LaAl2BO6 in R32
functional: MACE-MPA-0 (machine-learned potential)
elastic constant C$_{11}$: 190.7 GPa
elastic constant C$_{12}$: 237.9 GPa
elastic constant C$_{13}$: 36.07 GPa
elastic constant C$_{33}$: 264.9 GPa
elastic constant C$_{44}$: -22.47 GPa

tetragonal FeSi$_2$
functional: DFT-r2SCAN
DOS within ~0.2 eV of E$_F$: 0.340 states/eV per atom

Pt$_3$S$_8$Sn, 2D sheet
functional: DFT-PBEsol
electron affinity χ: 4.84 eV

Al$_2$Ru in I4/mmm, no. 139
functional: DFT-PBE
formation energy from the elements: -0.65 eV/atom

Fe$_6$Ge$_3$LuSi$_3$ in P$\bar{6}$m2, no. 187, FM spin arrangement
functional: DFT-PBE
DOS within ~0.4 eV of E$_F$: 0.804 states/eV per atom
spin polarization around the Fermi energy: -44.01 %
largest single-site spin moment (m$_{max}$): 1.252 Bohr magnetons

MoSe$_3$TaTe in P3m1, no. 156
functional: PBE+D3(BJ)
magnetic moment per atom: 0.04 μB per atom

trigonal Te
functional: PBE+D3(BJ)
volume: 32.1 Å³/atom
measured: volume = 34.00 Å³/atom (diffraction)

wurtzite CuI, uniaxial strain ε = +0.8% along [0001]
functional: WC
strain-induced change in total energy: 0.331 meV atom⁻¹
longitudinal stress in uniaxial tension (+) or compression (−): 0.516 GPa

AlAuO$_{12}$Sb$_4$ in P2/m, no. 10, (010) biaxial strain, ε$_∥$ = +1.6%, ε$_⊥$ = 0
functional: DFT-PBE
nearest-neighbor distance averaged over all atoms: 2.044 Å
minimum first-shell coordination distance d$_{min}$ of O: 1.980 Å
maximum first-shell bond length around oxygen: 2.299 Å

MoSeTe in P$\bar{3}$m1, no. 164
functional: PBE+D3(BJ)
lowest zone-center optical phonon frequency (negative if imaginary): 31.19 cm⁻¹

ordered PbHf$_{0.5}$Ti$_{0.5}$O$_3$ in R3m, no. 160
functional: DFT-PBE
volume: 13.6 Å³/atom

PSe$_3$Sn in P2$_1$/c, no. 14
functional: DFT-PBE
cell parameter a: 6.959 Å
lattice constant b: 7.867 Å
c-axis lattice parameter: 12.03 Å
volumetric mass density: 4.715 g/cm^3
nearest-neighbor distance averaged over all atoms: 2.355 Å
β (conventional cell): 124.2 degrees
measured: a = 6.808, b = 7.682, c = 11.667 Å (single crystal, 293 K, single-crystal X-ray diffraction, on the paper's own axes), density = 5.056 g/cm³ (single crystal, calculated from X-ray cell)

ZrTiVN3 in P-3m1, P-3m1 order with 0% unlike pairs
functional: PET-OMAD-S (machine-learned potential)
volume: 9.8 Å³/atom

rock-salt InN in Fm-3m
functional: GFN1-xTB (tight binding)
bulk modulus B: 124 GPa
measured: bulk modulus = 163 GPa (rock-salt, high-pressure phase, zero-pressure value, energy-dispersive XRD)

P$_2$Sr in I4/mmm, no. 139
functional: DFT-PBE
volume: 25.4 Å³/atom

B2 AlPt, ε$_{biax}$ = -0.75% in the (001) plane
functional: MEAM (force field)
remark: without LO-TO splitting
highest phonon wavenumber at q = 0 (without LO–TO splitting): 355 cm⁻¹

CsBrF in I4/mmm
functional: rSCAN
calculated smallest valence-to-conduction band gap at the same k-point: 3.027 eV

Si3Sb4 in I-43d
functional: PET-OMat-S (machine-learned potential)
isotropic shear modulus μ (Hill approximation): 14.98 GPa
modulus of elasticity (Hill average): 39.72 GPa
elastic constant C$_{11}$: 47.70 GPa
elastic constant C$_{12}$: 33.31 GPa
elastic constant C$_{44}$: 24.35 GPa

LiEuP in Pnma
functional: PBE+U
magnetic moment per atom: 2.33 μB per atom

FeMnO$_2$ in I4$_1$/amd, no. 141
functional: PW91
DOS within ~0.2 eV of E$_F$: 0.692 states/eV per atom
spin polarization around the Fermi energy: -47.99 %
largest single-site spin moment (m$_{max}$): 4.088 Bohr magnetons

C$_4$CaZr in P$\bar{1}$, no. 2
functional: DFT-PBEsol
formation energy from the elements: -0.02 eV/atom

ordered W$_{0.5}$Mo$_{0.5}$O$_3$ in P4/mmm, no. 123
functional: DFT-PBE
formation energy from the elements: -1.98 eV/atom

Al$_3$AsB$_2$N$_6$ in P3m1, no. 156
functional: DFT (LDA)
remark: doubtful
DOS within ~0.4 eV of E$_F$: 0.240 states/eV per atom

AlGa$_3$In$_2$N$_6$ in P3m1, no. 156
functional: PET-MAD-S 1.6 (machine-learned potential)
formation energy from the elements: -0.57 eV/atom